Computed values

When GeNi (space group P4/nmm) is calculated with LDA, the V/N is 12.6 Å³ per atom. In experiments on GeNi (Pnma), the volume is 13.40 Å³/atom (diffraction).

When CaCd2ZnSe4 (space group R3m) (at 1 GPa) is calculated with PBEsol, the V/N is 27.5 Å³ per atom.